Computed values

When hexagonal Sc2GeN (P63/mmc) is calculated with vdW-DF2, the density of electronic states g(E) within roughly 0.2 eV on either side of the Fermi level is 0.312 states/eV per atom.
When tetragonal K2ZrBr5Cl (I4mm) is calculated with r²SCAN (remark: doubtful), the CBM effective mass is 1.48 m_0.
We ran vdW-DF2 on spinel Ni2GeO4 (-1.5% strain applied along the [110] axis) and found that its magnetic moment is 0.57 Bohr magnetons per atom.
When CO2 (Pa-3) is measured, the volume is 14.82 Å³/atom (150 K, diffraction). We ran SevenNet-l3i5+D3(BJ) (machine-learned potential) on tetragonal CO2 (P42/mnm) and found that its V/N is 14.3 Å³/atom.
We ran optPBE-vdW on tetragonal TaV4W5 (P4/mmm) and found that its density of electronic states g(E) within roughly 0.2 eV on either side of the Fermi level is 0.821 states/eV per atom.
We ran GW (G0W0 from r2SCAN) on tetragonal K2SnCl4I2 (I4/mmm) (same cell size and shape as Rb2SnCl4I2) and found that its photon energy at which the absorption coefficient reaches 10 μm⁻¹ is 4.861 eV, its R(589 nm) is 7.337 %, its index of refraction n for 589 nm light is 1.743, its k at 589 nm is 0.000, its index of refraction n for 193 nm light is 1.899 and its k at 193 nm is 0.058.
We ran HSE06 on monoclinic ZnN6 (C2) (under 4 GPa pressure) and found that its calculated band gap is 4.11 eV.
We ran PBEsol on orthorhombic CdTeO4 (Pmn21) and found that its V/N is 14.7 Å³/atom.
We ran r2SCAN+D3(BJ) on trigonal Zr3PtS8 (P-3m1) and found that its CBM effective mass is 0.65 m_0.
We ran r²SCAN on tetragonal CoGe2 (P42/mnm) (+2% (001) biaxial strain) and found that its density of electronic states g(E) within roughly 0.2 eV on either side of the Fermi level is 0.496 states/eV per atom, its strain energy is 7.773 meV per atom and its direction-averaged in-plane stress σip (positive for tension) is 3.800 GPa.
When monoclinic TlH2N (P21/m) (+1.5% (001) biaxial strain) is calculated with r2SCAN+rVV10, the cell parameter along the b axis is 3.544 Å, the mean nearest-neighbour (NN) spacing is 1.379 Å, the shortest N nearest-neighbour distance is 1.025 Å and the first-shell N bond distance (max.) is 1.025 Å.
When orthorhombic Cs4Ca4AsPSb2 (Aem2) (under 3 GPa pressure) is calculated with PBEsol, the directional harmonic mean hole mass ⟨1/mh*⟩⁻¹ is 1.215 m_0.
When tetragonal Rb2CoF4 (I4/mmm) (FM) is calculated with LDA (remark: doubtful: it includes the strain energy of another functional's geometry), the formation energy is -2.48 eV per atom.
As measured, C38H22 (P21/c) at ambient pressure has a volume of 10.64 Å³/atom (173 K, diffraction). We ran HSE06+D3(BJ) on monoclinic C38H22 (P21/c) (under 0.5 GPa pressure) and found that its V/N is 9.9 Å³/atom.
When LaGaO3 (perovskite, Pnma) is measured, the density is 7.208 g/cm³ (from unit-cell volume). We ran PBEsol on LaGaO3 (Pm-3m) and found that its length of lattice vector a is 3.866 Å, its ρ_calc is 7.374 g/cm3 and its mean nearest-neighbour (NN) spacing is 2.093 Å.
When monoclinic SrMnCl4 (P2/m) is calculated with r²SCAN, the max. atomic spin moment ms is 4.548 μB.